compound; space group; case; expt.; theory; remark; result
TiPd₁₄Sn; P4/mmm, no. 123; neutral Pd vacancy (V_{Pd}) (site 1 of 5), 32 atoms per supercell; -; r2SCAN+D3(BJ)-ATM; -; density of states within about 0.4 eV of the Fermi level 0.950 states/eV per atom
(100) SrMg₂O₃ surface; Immm, no. 71; 6.7 Å thick; -; HISS+SOC; -; ionization energy 5.88 eV
TaMoN; P4/nmm, no. 129; -; -; MS-PBEl; -; density of states within about 0.4 eV of the Fermi level 0.267 states/eV per atom
InGeI₃; Cmcm, no. 63; Pb on the In site (Pb_{In}), 1 out of 6; -; DFT (LDA); doubtful; "net spin moment of the cell 0.004 μB; largest spin moment on one atom 0.001 μB"
SnPd₁₅Te₁₆; P3̄m1, no. 164; -; -; DFT-PBEsol; -; density of states within about 0.4 eV of the Fermi level 0.510 states/eV per atom
(100) WRhPt surface; Imm2, no. 44; 6.8 Å thick; -; vdW-DF3-opt1; -; work function 4.85 eV
TaIrAl; P-62m; neutral Ta-on-Al antisite, 27-atom cell, from the pure elements; -; rev-vdW-DF2; doubtful: it includes the strain energy of another functional's geometry; defect formation energy 1.55 eV
In₂Ga₅P₄As₃; Cm, no. 8; neutral P vacancy (V_{P}) (site 3 of 4), 28-atom supercell, referenced to the pure elements; -; PET-OMAD-S+D3(BJ) (machine-learned potential); -; defect formation energy 3.13 eV
Sr₂NH; R3̄m, no. 166; -; -; PBEsol+D3; -; volume 18.8 Å³/atom
In₂GaAlP₄; I4̄2m, no. 121; Zn on the Al site (Zn_{Al}), 1 out of 4; -; DFT-r2SCAN; -; "lattice constant a 5.646 Å; lattice constant c 11.47 Å; mean distance from the doped site to its 4 nearest neighbours 2.381 Å; change in volume per atom -0.206 %"
Ru₂Si; -; (010) surface slab, ca. 8 Å thick, outermost ruthenium exchanged for palladium; -; DFT-PBEsol; -; "mean distance to the nearest neighbour 2.390 Å; height between the outermost atoms 6.158 Å; distance from a replaced site to the nearest atom of the rest of the film 2.380 Å"
Ti2Ir2Co2GaAl; P-4m2; neutral Co-on-Ti antisite (site 1 of 2), 32-atom cell; -; DFT-r2SCAN; -; "density of states within about 0.4 eV of the Fermi level 0.316 states/eV per atom; spin polarisation near the Fermi level 64.67 %; net spin moment of the cell 11 μB; largest spin moment on one atom 2.050 μB"
CsTlO₂; R3̄m, no. 166; -; -; DFT-r2SCAN; doubtful; hole mass (harmonic mean over directions) 1.167 m_e
LaCuO3; R-3c; Nb substituting for La, 1 in 8; -; DFT-PBEsol; -; density of states within about 0.4 eV of the Fermi level 0.298 states/eV per atom
Ca₂SiTe₂Se₂; Cmmm, no. 65; -; -; CAM-B3LYP; -; volume 31.8 Å³/atom
Sc5TiRu6; Cmmm; neutral Ru vacancy (next to 6 Ru, 7 Sc and 1 Ti), 36-atom cell, from the pure elements; -; DFT-PBEsol; -; defect formation energy 1.36 eV
(110) La₄AgAl surface; P4/mmm, no. 123; 5.4 Å thick; -; r2SCAN+rVV10; -; work function 3.18 eV
Zr6InC; R-3; -; -; vdW-DF2; -; density of states within about 0.4 eV of the Fermi level 1.018 states/eV per atom
Pt₄Au₅; I4/mmm, no. 139; neutral Au vacancy (V_{Au}) (next to 6 Au and 6 Pt), 27 atoms per supercell; -; r2SCAN+rVV10+SOC; -; density of states within about 0.4 eV of the Fermi level 0.754 states/eV per atom
Co3RhCu4Al8; Imm2; -; -; DFT-r2SCAN; -; "density 6.274 g/cm³; mean distance to the nearest neighbour 2.483 Å; lattice constant a 4.999 Å; lattice constant b 7.897 Å; lattice constant c 10.05 Å; mean distance from Rh to its 14 nearest neighbours 2.715 Å"
Nb₂MoGa₂; P4/mbm, no. 127; neutral Nb-on-Ga antisite defect (Nb_{Ga}), 30 atoms per supercell; -; DFT-HSE06; -; density of states within about 0.4 eV of the Fermi level 0.363 states/eV per atom
CaCu₄Si₃; P4/mmm, no. 123; neutral Si vacancy (V_{Si}) (5-fold site), 32 atoms per supercell; -; DFT (LDA); -; density of states within about 0.4 eV of the Fermi level 0.347 states/eV per atom
(112̄0) Li₂TiN₂ surface; P3̄m1, no. 164; 9.1 Å thick; -; HSE12s; -; electron affinity 1.65 eV
YSeF; P6₃/mmc, no. 194; -; YSeF (Pnma): volume 21.28 Å³/atom (diffraction); DFT-HSE06; -; volume 21.4 Å³/atom
InGa2AlAs4; I-4; neutral In vacancy, 40-atom cell, from the pure elements; -; DFT-r2SCAN; -; defect formation energy 4.05 eV
(001) TaV₅W₆ surface; Immm, no. 71; 6.5 Å thick; -; r2SCAN+SOC; -; work function 4.89 eV
PbCdZn2Se4; I-4; (100) surface, 15.3 Å film; -; HISS; -; computed smallest direct gap 2.475 eV
HfTe4; P4/mcc; -; -; DFT-HSE06; -; density of states within about 0.2 eV of the Fermi level 0.104 states/eV per atom
BaAl₄S₇; P1, no. 1; -; -; DFT-HSE06; -; "lattice constant a 5.915 Å; lattice constant b 6.260 Å; lattice constant c 14.98 Å"
(100) ZrTi₂In₅ surface; I4/mmm, no. 139; 6.4 Å thick; -; DFT (LDA); -; density of states within about 0.2 eV of the Fermi level 1.089 states/eV per atom
NiAuSnBi; P3m1, no. 156; -; -; MACE-MPA-0 (machine-learned potential); -; "shear modulus (Hill average) 28.32 GPa; Young's modulus (Hill average) 76.26 GPa; elastic constant C11 119.6 GPa; elastic constant C12 69.67 GPa; elastic constant C13 59.12 GPa; elastic constant C33 130.3 GPa"
(010) BiIn₃Se₆ surface; P2₁/m, no. 11; 6.2 Å thick; -; DFT-r2SCAN; -; surface energy 0.50 J/m2